GdGaO3 [R3c, no. 161] | SevenNet-l3i5 (machine-learned potential) | volume 11.8 Å³ per atom
WRuS4 [P21/c, no. 14], at 5 GPa | DFT (PBEsol) | volume 15.3 Å³ per atom
HgZnSSe [R3m], +1% biaxial strain in the (0001) plane | DFT (PBE) | lowest optical phonon at the zone centre (negative if imaginary) 34.86 cm⁻¹
Cu4InGa3O8 [P-3m1, no. 164] | DFT (PBEsol) | lattice constant a 3.052 Å | lattice constant c 23.01 Å | density 6.316 g/cm³ | mean distance to the nearest neighbour 1.891 Å
SrTi2SnO6 [P4/mmm, no. 123] | SevenNet-l3i5 (machine-learned potential) | lowest optical phonon at the zone centre (negative if imaginary) -178.1 cm⁻¹
InGa5P3As3 [Pm] | MACE-MPA-0+D3(BJ) (machine-learned potential) | volume 22.4 Å³ per atom
Ir2GaPb [P-6m2] | PET-OMAD-S (machine-learned potential) | volume 18.5 Å³ per atom
Sr2CoAg [P4/mmm] | DFT (PBEsol) | formation energy 0.26 eV per atom
AgCoCuBi [P3m1] | DFT (PBEsol) | magnetic moment 0.24 μB per atom
Au2CuSn3 [P63/mmc] | DFT (PBE) | density of states within about 0.4 eV of the Fermi level 0.339 states/eV per atom
Si5Ge7 [P3, no. 143] | GFN1-xTB (tight binding) | volume 23.3 Å³ per atom
YSc2Ga2N5 [R-3m, no. 166] | DFT-LDA | theoretical smallest direct gap 1.480 eV
GeTiO4 [Cmmm, no. 65] | r2SCAN meta-GGA | formation energy -2.59 eV per atom
AgLiClBr [P3m1, no. 156], +3% biaxial strain in the (10-10) plane | DFT (PBE) | lowest optical phonon at the zone centre (negative if imaginary) 40.89 cm⁻¹
Cd7Al [P4/mmm] | PET-OMat-S (machine-learned potential) | lowest optical phonon at the zone centre (negative if imaginary) 29.52 cm⁻¹
Li2MgMn3O8 [R-3m, no. 166], -1.2% uniaxial strain along [0001] | r2SCAN meta-GGA | largest spin moment on one atom 2.869 μB; vs observed: unstrained Li2MgMn3O8 (cation-ordered cubic spinel, P4332): ordered moment 3 μB (powder, for Mn, 1.8 K, SQUID magnetisation isotherm up to 7 T)
SrCu2S2 [I4/mmm, no. 139] | AM05 | bulk modulus 78 GPa
Bi2Te3 [R-3m, no. 166], at 4.5 GPa | PBE+D3(BJ) | elastic constant C33 92.69 GPa | elastic constant C44 62.29 GPa; vs observed: Bi2Te3 (R-3m) at ambient pressure: C33 47.68 GPa (single crystal, 300 K), C44 25 GPa (Brillouin scattering near the c axis)
TeSe3 [P4/mmm], -0.8% uniaxial strain along [001] | r2SCAN meta-GGA (remark: without LO-TO splitting) | highest zone-center phonon 159 cm⁻¹
LaMnZn2 [P4/mmm, no. 123], on the lattice of LaMnAu2 | DFT (PBEsol) | magnetic moment 0.84 μB per atom
Ta5As4 [I4/m, no. 87] | PET-OMAD-S (machine-learned potential) | volume 18.1 Å³ per atom; vs observed: volume 18.29 Å³/atom (diffraction)
InCo7O12 [Im-3, no. 204] | PBE+U | lattice constant a 7.154 Å
CsRbSnI6 [F-43m, no. 216], -1.5% biaxial strain in the (111) plane | DFT (PBEsol) | energy relative to the unstrained cell 1.648 meV/atom | mean in-plane stress, positive in tension -0.439 GPa
Rh2O3(II)-type In2O3, +2.25% shear strain between [010] and [100] | DFT (PBE) | electron effective mass 0.12 electron masses; vs observed: unstrained In2O3 (Ia-3): electron mass 0.3 m_e (density-of-states)
Hg3S2Se [P3m1, no. 156], at 4 GPa | PBE0 | theoretical band gap 0.55 eV
BaB6 [Pm-3m, no. 221], +3% biaxial strain in the (111) plane | DFT (PBEsol) | lowest optical phonon at the zone centre (negative if imaginary) 154.7 cm⁻¹
RhAuSn2 [P-3m1, no. 164] | PET-OMat-S (machine-learned potential) | elastic constant C44 40.37 GPa | Poisson's ratio (Hill average) 0.330 | longitudinal speed of sound in a polycrystal 3.617 km/s | transverse speed of sound in a polycrystal 1.821 km/s | elastic Debye temperature 219.1 K
ordered Ge0.5Si0.5O2 [Cmmm, no. 65], +1% biaxial strain in the (100) plane | DFT (PBEsol) | lattice constant a 6.041 Å | lattice constant b 6.190 Å | lattice constant c 2.813 Å | density 5.200 g/cm³ | mean distance to the nearest neighbour 1.814 Å | shortest distance from Si to its first shell of neighbours 1.796 Å
SnGe [F-43m] | PBE+D3(BJ) (remark: doubtful: it includes the strain energy of another functional's geometry) | energy relative to the I-4m2 structure -63.48 meV/atom
GaAl2BSb4 [P3m1, no. 156] | DFT (PBEsol) | density of states within about 0.2 eV of the Fermi level 0.055 states/eV per atom
Fe3CoPt3 [Cm, no. 8] | EAM (force field) | lowest optical phonon at the zone centre (negative if imaginary) 76.57 cm⁻¹
ordered Ga0.5Al1.5O3 [R-3, no. 148], R-3 order with 50% unlike pairs | r2SCAN meta-GGA (remark: doubtful: it includes the strain energy of another functional's geometry) | energy relative to the R3 order 3.305 meV/atom